Calculated properties

Formula  Space group  System  lab value  Method  Remark  Magnetic moment [μB per atom]
tetragonal Mn1 Sn2  I4/mcm, No. 140  -  -  rev-vdW-DF2  -  0.67
tetragonal Dy1 Ir1 Si3  I4mm, No. 107  +2% uniaxial strain along [100]  -  PBEsol+SOC  -  0.90
defect chalcopyrite MnGa2S4  -  -  -  MGGAC  -  0.71
trigonal Bi2 Co1 O6  P-31m, No. 162  +2.4% uniaxial strain along [0001], other dimensions held  -  HLE17  -  0.33
orthorhombic Co1 Fe1 Pt1  Imm2, No. 44  -  -  DFT-LDA  -  1.54
rhombohedral Ce1 Rb1 S2  R-3m, No. 166  +2.4% uniaxial strain along [1-100], other dimensions held  -  DFT (PBEsol)  -  0.25
trigonal Al1 Cu3 Ni2  P3m1, No. 156  -  -  DFT (PBEsol)  doubtful  0.05
orthorhombic Ca3 Cu1 Mn1 O5  Imm2, No. 44  -  -  BLYP  -  0.39
VTe2  P-6m2  +1% biaxial strain in the (0001) plane  -  r2SCAN meta-GGA  -  0.33
MnTiF6  P-1  -  -  MS1  -  0.00
rhombohedral Cs1 F6 Os1  R-3m, No. 166  +1.2% shear strain between [1-100] and [11-20]  -  HSE12s  -  0.38
monoclinic Cd2 Cl4 I2 Mn1  C2/m, No. 12  -  -  DSH  -  0.56
cubic Co2 Mn1 Sn1  Fm-3m, No. 225  +3% uniaxial strain along [110]  unstrained Co2 Mn1 Sn1 (Fm-3m): saturation moment per atom = 1.27 μB (saturation magnetisation)  HSE06 hybrid DFT  -  1.90
cubic Al1 Mn1 Pd1 Ru1  F-43m, No. 216  on the lattice of MnRuNiAl  -  mBEEF  -  1.02
NaMoCl6  R-3  +3% uniaxial strain along [0001], other dimensions held  -  DFT-LDA  -  0.12
L10 CoPt  -  -  net moment = 1.2 μB/atom  PBEsol+SOC  -  1.10
trigonal As2 Cr1 Hf1  P-3m1, No. 164  -1% biaxial strain in the (0001) plane  -  HSE06 hybrid DFT  -  0.00
tetragonal Au1 V1  P4/nmm, No. 129  at 16 GPa  -  r2SCAN+SOC  -  0.40
triclinic Ag1 In1 Mn1 S3  P1, No. 1  -  -  HSE06 hybrid DFT  -  0.00
tetragonal Br2 Cl4 Mo1 Rb2  I4/mmm, No. 139  on the lattice of Cs2MoCl4Br2  -  r2SCAN meta-GGA  -  0.22
orthorhombic C1 Cr1 N2 Nb2  Immm, No. 71  -  -  LDA (VWN)  -  0.00
tetragonal Al2 Fe1 Ir2 Pd1 Ti2  P-4m2, No. 115  -  -  r2SCAN meta-GGA  -  0.10
BaNi2Pb2O7  I4/mmm  -  -  HISS  not the ground state  0.33
tetragonal Ge3 Os1 Sm1  I4mm, No. 107  -  -  r2SCAN meta-GGA  -  1.13